Computed values

r2SCAN+D3(BJ) predicts that the (11-20) surface plane of Al2CS [R3m, #160] (13.8 Å thick layer) has an electron affinity χ of 3.71 eV.
PET-OMat-S (machine-learned potential) gives TiSi2TaC4 [P3m1, #156] a B0 of 184 GPa.
PBE predicts that a substitutional Ta impurity at the Ti site (Ta_{Ti}) in lead zirconium titanium oxide (Pb3ZrTi2O9) [Cmm2, #35] (substituted fraction x = 1/4) has a cell length a of 5.684 Å, a cell parameter along the b axis of 17.06 Å, a c-axis lattice parameter of 4.345 Å, a mean distance between the dopant and the closest atom of 1.862 Å and a lattice volume change on a per-atom basis of -1.852 %.
PBEsol predicts that the (11-20) surface of InGaNSb [P3m1] (3.9 Å film) has a VBM depth below vacuum of 4.97 eV.
PBE gives HfNF [P-1, #2] a hole effective mass (harmonic mean over directions) of 1.698 m₀, a VRH shear modulus G of 44.03 GPa, a VRH Young's modulus of 116.0 GPa, a Poisson's ratio (Voigt–Reuss–Hill average) of 0.318 and a polycrystalline longitudinal elastic wave velocity vl of 4.411 km s⁻¹.
PBE gives an atomically thin sheet of tungsten sulfide (WS2) (at an in-plane biaxial strain of -2%) an electron affinity χ of 3.72 eV.
PBE gives a substitutional Mo impurity at the Cr site (Mo_{Cr}) in hafnium zirconium chromium nitride (HfZrCrN3) [P3m1, #156] (substituted fraction x = 1/6) a cell length a of 3.191 Å, a c-axis lattice parameter of 7.460 Å, an average distance from the impurity site to the 6 nearest atoms of 2.211 Å and a lattice volume change on a per-atom basis of 0.974 %.
PBE predicts that zincblende ZnS has an atomic volume of 20.2 A^3/atom. Measurements on it find a volume of 19.09 Å³/atom (diffraction).
PBEsol gives the (11-20) surface of GdZnSi [P-6m2] (6.1 Å film) a surface energy of 1.57 J/m^2.
LDA gives Ba2ScGaO4F2 [I4/mmm] a conduction-band effective mass of 0.50 m₀.
PBEsol+D3(BJ) gives an atomically thin sheet of Sb2Te3 [R-3m, #166] (layer count 2) a VBM depth below vacuum of 4.54 eV.
PET-MAD-S 1.6+D3(BJ) (machine-learned potential) predicts that an atomically thin sheet of BiSb3S3Te3 [Cm, #8] (1-layer) has a cleavage energy Ecl of 0.34 J/m^2.